DFT results

L12 YIn3 by GGA-PBE => a-axis lattice constant 4.653 Å, density 7.145 g/cm3, avg. NN distance rNN 3.290 Å, mean nearest-neighbour (NN) distance of indium for a coordination number of 12 3.290 Å; vs measured: a = 4.593 Å